Calculated properties

PBE run on Na2Cr2O7 (space group C2) finished: volume = 25.6 Å³/atom; vs measured: Na2Cr2O7 (P-1): volume = 14.97 Å³/atom (diffraction)
r2SCAN run on orthorhombic In1 Na1 P2 Rb2 (space group Ibam) finished: volume = 29.3 Å³/atom
r²SCAN+U run on monoclinic Cs3 F12 Na2 Ni2 (space group Cm) (remark: the magnetic order is undecided) finished: net magnetic moment = 0.05 μB/atom
HSEsol run on tetragonal Cu2 P4 Sr1 (space group I4/mmm) finished: density = 4.43 g/cm³, energy above competing phases = 105 meV/atom
PBE run on rhombohedral Cr1 F6 Na1 Ni1 (space group R3) finished: net magnetic moment = 0.00 μB/atom
r2SCAN run on tetragonal F4 Hg1 Rb2 (space group I4/mmm) finished: density = 5.15 g/cm³, energy above competing phases = 6 meV/atom, cohesive energy = 3.16 eV/atom
HSEsol run on monoclinic Ba5 S15 Ta4 (space group C2/c) finished: net magnetic moment = 0.00 μB/atom
r2SCAN run on MnRuPd6 (space group Fm-3m) finished: density = 11.06 g/cm³, energy above competing phases = 75 meV/atom, cohesive energy = 4.39 eV/atom, states at Fermi level = 0.59 per eV per atom
r²SCANh run on hexagonal SrH2 (strontium hydride) (space group P6_3/mmc) finished: formation energy = -0.63 eV/atom; vs measured: SrH2 (distorted PbCl2 type, Pnma): formation enthalpy = -42.3 kcal/mol
r²SCAN+rVV10 run on orthorhombic Li1 P2 Pd4 (space group Cmmm) finished: calculated band gap = 0.00 eV
PBE run on Cr2PSe3Br3 (space group Cc) finished: formation energy = -0.53 eV/atom
r2SCAN run on orthorhombic Fe2 Li1 N3 Sr3 (space group Cccm) finished: formation energy = -0.59 eV/atom
r2SCAN run on inverse perovskite Ba3GeO (space group Pnma) finished: formation energy = -1.52 eV/atom
r²SCAN+rVV10 run on tetragonal Cr3 Ni2 Si1 (space group I4_1/a) finished: largest atomic moment = 3.01 μB, magnetisation = 0.00 T, size of the spin polarisation at Fermi level = 0.0 %, lead of parallel spins over the best other order = -384 meV per magnetic atom
r²SCAN+U run on inverse trirutile Cr2WO6 (space group P4_2/mnm) finished: density = 6.81 g/cm³, energy above competing phases = -19 meV/atom; vs measured: density = 6680 kg/m³, or 6.68 g/cm³
r2SCAN run on orthorhombic K2 Ni1 P2 (space group Cmcm) finished: density = 2.71 g/cm³, energy above competing phases = -48 meV/atom, cohesive energy = 3.21 eV/atom
PBE run on high-temperature clinoenstatite (magnesium metasilicate) (space group C2/c) finished: net magnetic moment = 0.00 μB/atom
r2SCAN run on Ba3AgSi5 (space group P-62m) finished: volume = 26.1 Å³/atom
HSE06 run on orthorhombic Bi1 Cd2 O6 V1 (space group Cmc2_1) finished: calculated least direct gap = 3.56 eV; vs measured: band gap = 2.78 eV (powder, 295 K, diffuse reflectance)
HSE06 run on monoclinic Mg2 N3 Ta1 (space group C2/c) finished: net magnetic moment = 0.00 μB/atom
PBE run on tetragonal P1 S1 U1 (space group P4/nmm) finished: net magnetic moment = 0.72 μB/atom; vs measured: saturation moment per atom = 0.3467 μB (5 K, spontaneous moment from easy-axis magnetisation)
r²SCAN+rVV10 run on triclinic Ag1 Lu5 Se8 (space group P-1) finished: net magnetic moment = 0.00 μB/atom
r2SCAN run on tetragonal Ba1 Co1 La2 S5 (space group I4/mcm) finished: formation energy = -2.08 eV/atom
HSE06 run on orthorhombic Ag1 In1 Te4 Tl4 (space group I222) finished: calculated least direct gap = 1.51 eV
r2SCAN run on tetragonal Na4SiS4 (sodium orthothiosilicate) (space group P-42_1c) finished: density = 2.08 g/cm³, cohesive energy = 3.57 eV/atom
HSE06 run on cubic Cu1 F6 Hg1 Rb1 (space group F-43m) finished: calculated band gap = 2.30 eV
r²SCAN fit to orders, Monte Carlo run on orthorhombic bismuth chromite, transition: Néel finished: Néel temperature by the fit to orders = 110 K; vs measured: BiCrO3 (perovskite, C2/c): Néel temperature = 110 K (G-type antiferromagnet or parasitic weak ferromagnet)
r2SCAN run on orthorhombic Bi2 Mg1 Ni1 (space group Cmcm) finished: formation energy = 0.07 eV/atom
r²SCAN+rVV10 run on orthorhombic WSeS (tungsten sulfoselenide) (space group Pnma) finished: formation energy = -0.76 eV/atom
PBE run on hexagonal Cl3 I1 Na4 (space group P6_3/mmc) finished: formation energy = -1.65 eV/atom
PBEsol run on Na11Zr8Ti2S24 (space group C2/m) finished: formation energy = -1.49 eV/atom
r2SCAN run on tetragonal Ag1 H5 K1 Rb2 (space group I4/mcm) finished: net magnetic moment = 0.00 μB/atom